DFT results

Compound; Space group; System; experiment; Theory; Remark; Result
fcc Fe; Fm-3m; -; volume 11.58 Å³/atom (diffraction); r2SCAN; "not the ground state; doubtful"; volume 12.2 Å³ per atom
tetragonal YFe2Si2; #139; -; a = 3.923, c = 9.951 Å (powder X-ray diffraction); PBEsol; -; "density 5.885 g/cm³; mean distance to the nearest neighbour 2.404 Å; lattice constant a 3.919 Å; lattice constant c 9.434 Å; mean distance from the Y site to its 16 nearest neighbours 3.057 Å"
ZnTe; F-43m; -1% biaxial strain in the (111) plane; -; PBE; -; lowest optical phonon at the zone centre (negative if imaginary) 170.4 cm⁻¹
rhombohedral MgGePBi; #160; at 8 GPa; -; r2SCAN; -; mean Fermi velocity 9.760 10⁵ m/s
W3Se5S; -; nanosheet, +2% biaxial strain in its plane; -; rSCAN; doubtful; electron affinity 3.82 eV
tetragonal Pb4C3Ge; #115; -3% biaxial strain in the (001) plane; -; revPBE+D3(BJ); -; mean in-plane stress, positive in tension -2.747 GPa
trigonal ReZrS3Te; #156; -1.2% biaxial strain in the (0001) plane; -; PBE+D3(BJ); -; "lattice constant a 3.352 Å; lattice constant c 12.51 Å; density 6.836 g/cm³; mean distance to the nearest neighbour 2.524 Å; shortest distance from Te to its first shell of neighbours 2.948 Å; longest distance from Te to its first shell of neighbours 2.948 Å"
TiAl3; Pmm2; -; TiAl3 (γ, I4/mmm): formation enthalpy -142.3 kJ/mol, or -0.3687 eV/atom; PBE; -; formation energy -0.25 eV per atom
rhombohedral TaHfCSi; #160; -; -; PET-OMat-S (machine-learned potential); -; "shear modulus (Hill average) 42.36 GPa; Young's modulus (Hill average) 117.7 GPa; elastic constant C11 259.3 GPa; elastic constant C12 122.3 GPa; elastic constant C13 136.8 GPa; elastic constant C33 286.4 GPa"
ZrTaTi2Si4; Pmmm; at 2 GPa; -; r2SCAN; -; density of states within about 0.2 eV of the Fermi level 0.494 states/eV per atom
rhombohedral InCdAlO4; #160; -; -; MACE-MPA-0+D3(BJ) (machine-learned potential); -; "shear modulus (Hill average) 38.97 GPa; Young's modulus (Hill average) 107.6 GPa; elastic constant C11 204.9 GPa; elastic constant C12 110.8 GPa; elastic constant C13 113.3 GPa; elastic constant C33 289.4 GPa"
monoclinic GaIn2PAs2; #8; -2% biaxial strain in the (001) plane; -; r2SCAN+D4; -; calculated smallest direct gap 0.701 eV
tetragonal Zr2Hf3O10; #139; -1.5% biaxial strain in the (001) plane; -; PBEsol; -; "energy relative to the unstrained cell 10.37 meV/atom; mean in-plane stress, positive in tension -10.19 GPa"
C15 Fe2Lu; #227; spins ferromagnetic; -; PBE; -; volume 15.2 Å³ per atom
monoclinic Ti2GeSi3; #5; -; -; LDA; -; volume 13.9 Å³ per atom
WMo2N3; P-3m1; -; -; PBEsol; -; volume 9.9 Å³ per atom
monoclinic Ge2SiN4; #11; +1.5% biaxial strain in the (001) plane; -; PBEsol; -; "energy relative to the unstrained cell 5.964 meV/atom; mean in-plane stress, positive in tension 5.525 GPa"
orthorhombic AlB2As3; #63; -; -; PET-OMat-S (machine-learned potential); doubtful: it includes the strain energy of another functional's geometry; formation energy 0.43 eV per atom
AlP; P63/mmc; -; -; rev-vdW-DF2; -; volume 25.1 Å³ per atom
Ca3PbF8; P4/mmm; +5.4% shear strain between [110] and [001]; -; PBE; -; "mean distance to the nearest neighbour 2.383 Å; shortest distance from F to its first shell of neighbours 2.370 Å; longest distance from F to its first shell of neighbours 2.847 Å"
Mo3ReS8; Pmm2; -2% biaxial strain in the (010) plane; -; LDA; -; calculated band gap 0.00 eV
tetragonal Hf2CaBaO6; #123; -; -; SevenNet-0 (machine-learned potential); -; formation energy -3.36 eV per atom
tetragonal Al2YLaO6; #121; at 1.5 GPa; -; SCAN; -; volume 10.4 Å³ per atom
rhombohedral AlAgPd2Li4; #166; on the lattice of Li4Au2AgAl; -; PBEsol; -; "mean distance to the nearest neighbour 2.587 Å; mean distance from the Pd site to its 14 nearest neighbours 2.832 Å"
sinoite (Si2N2O); -; -2.4% uniaxial strain along [010]; unstrained Si2N2O (sinoite, Cmc21): refractive index 1.855 (at 589 nm, middle principal value); PBE; -; "lowest optical phonon at the zone centre (negative if imaginary) 189.2 cm⁻¹; mean electronic relative permittivity 3.378; long-wavelength refractive index (mean over directions) 1.838"
PbO; -; nanosheet, +1.5% biaxial strain in its plane; -; HSE06@PBE; -; electron affinity 1.96 eV
orthorhombic TiTa2ZrSi4; #47; -; -; PET-OMat-S (machine-learned potential); -; "shear modulus (Hill average) 48.82 GPa; Young's modulus (Hill average) 132.3 GPa; Poisson's ratio (Hill average) 0.354; longitudinal speed of sound in a polycrystal 5.243 km/s; transverse speed of sound in a polycrystal 2.489 km/s; elastic Debye temperature 329.8 K"
InBNP; P3m1; at 12 GPa; -; PBEsol; -; lowest optical phonon at the zone centre (negative if imaginary) 116.6 cm⁻¹
Hg4SeTe2S; Aem2; -; -; PBEsol; -; "density 7.894 g/cm³; mean distance to the nearest neighbour 2.648 Å; lattice constant a 8.875 Å; lattice constant b 8.851 Å; lattice constant c 12.52 Å"
monoclinic MoTiCN; #8; -2.4% biaxial strain in the (001) plane; -; PBEsol; -; "density of states within about 0.4 eV of the Fermi level 0.361 states/eV per atom; energy relative to the unstrained cell 23.02 meV/atom; mean in-plane stress, positive in tension -14.81 GPa"
SnGeS2; P4/mmm; -; -; LDA; without LO-TO splitting; highest zone-center phonon frequency 177 cm⁻¹
PtSe2; -; nanosheet; -; HSE06; -; calculated smallest direct gap 2.093 eV